compound & space group & case & theory & remark & result & measured \\
\hline
hexagonal CoFeP & P-62m & - & r2SCAN with spin-orbit coupling, self-consistent & - & self-consistent anisotropy constant K in r2SCAN -0.13 MJ/m³; self-consistent anisotropy energy per magnetic atom in r2SCAN -0.026 meV & - \\
hexagonal InCo & P6/mmm & - & r2SCAN & - & formation energy 0.0 eV per atom & - \\
orthorhombic Pd$_{2}$NbYSe$_{5}$ & Pmm2 & - & r2SCAN+rVV10 & - & energy above competing phases 81 meV/atom; states at Fermi level 0.27 per eV per atom & - \\
monoclinic TaSr$_{4}$P & P2$_{1}$/m & - & r2SCAN & - & volume 41 Å³ per atom & - \\
L10 PdNi & P4/mmm & - & r2SCAN & - & density 10.63 g/cm³; energy above competing phases 50 meV/atom; cohesive energy 4.34 eV/atom; states at Fermi level 1.29 per eV per atom & - \\
tetragonal Ir$_{2}$Co$_{6}$B & P4$_{2}$/m & - & r2SCAN & - & net magnetic moment 1.4 μB per atom & - \\
orthorhombic Mn$_{3}$SiO$_{8}$ & Immm & - & r2SCAN+U & - & gain of a spin spiral over the lowest collinear order 0.0 meV per magnetic atom; twist of the spin spiral 0 ° per nm; angle from collinear of the spiral's nearest spins that turn 0.00 °; share of a twist's cost that competing couplings take away 5 % & - \\
monoclinic In$_{4}$NiC$_{2}$ & P2$_{1}$ & - & r2SCAN & - & formation energy 0.0 eV per atom & - \\
monoclinic Fe$_{3}$NiO$_{5}$F & P2 & - & r2SCAN+U & - & theoretical least direct gap 2.08 eV & - \\
trigonal NbLaBaO$_{5}$ & P3 & - & r2SCAN & - & net magnetic moment 0.0 μB per atom & - \\
monoclinic IrTa & P2$_{1}$/m & - & r2SCAN & - & density 19.29 g/cm³; cohesive energy 8.19 eV/atom; states at Fermi level 0.565 per eV per atom & - \\
triclinic IrGaMgO$_{5}$ & P-1 & - & r2SCAN & - & theoretical least direct gap 0.14 eV & - \\
triclinic Mo$_{2}$ScN$_{3}$ & P-1 & - & r2SCAN & - & volume 11 Å³ per atom & - \\
orthorhombic CuPtFeCrW$_{4}$ & Pbcm & - & r2SCAN & - & density 15.67 g/cm³; energy above competing phases 90 meV/atom; cohesive energy 6.23 eV/atom; states at Fermi level 0.50 per eV per atom & - \\
alpha-Al2O3 & R-3c & - & r2SCAN & - & shear strain at the peak stress 20 %; ideal shear strength of the (001) planes along a 18.1 GPa & - \\
zinc blende aluminum nitride & - & - & r2SCAN+rVV10 & - & volume 10 Å³ per atom & AlN (P63mc): volume 10.43 Å³/atom (diffraction) \\
triclinic Ni$_{5}$CaN$_{4}$ & P-1 & - & r2SCAN & - & net magnetic moment 0.0 μB per atom & - \\
orthorhombic BeSi$_{2}$Sb$_{2}$ & F222 & - & r2SCAN+rVV10 & - & density 4.39 g/cm³; energy above competing phases 45 meV/atom; cohesive energy 3.78 eV/atom & - \\
trigonal CoLi$_{2}$O$_{2}$ & P-3m1 & - & HSE06 & the magnetic order is undecided & largest atomic moment 2.64 μB; magnetisation 0.00 T; lead of parallel spins over the best other order -1 meV per magnetic atom & - \\
tetragonal ZnMn$_{3}$ & P4/nmm & - & r2SCAN & - & net magnetic moment 0.0 μB per atom & - \\
tetragonal silicon dioxide (SiO$_{2}$) & I-42d & (100) surface plane & r2SCAN & - & ionization potential 8.7 eV & SiO2 (amorphous): ionisation energy 9.4 eV \\
Gd2MgO4 & P21/m & - & r2SCAN & - & volume 13 Å³ per atom & - \\
Nb2V5Cu3 & P21/m & - & r2SCAN & - & volume 14 Å³ per atom & - \\
trigonal Ga$_{3}$Co$_{2}$ & P-3m1 & double counting: fixed, bands: pbesol, kelvin: 600 & PBEsol+DMFT at 600 K with a fixed double counting, paramagnetic & - & paramagnet's gap by DMFT 0.0 eV; mass enhancement by DMFT 1.42; electronic heat capacity coefficient γ by DMFT, per formula unit 17.0 mJ/(mol K²); paramagnet's largest lasting local moment along one axis by DMFT 0.22 μB; largest instantaneous local moment along one axis by DMFT 1.39 μB & - \\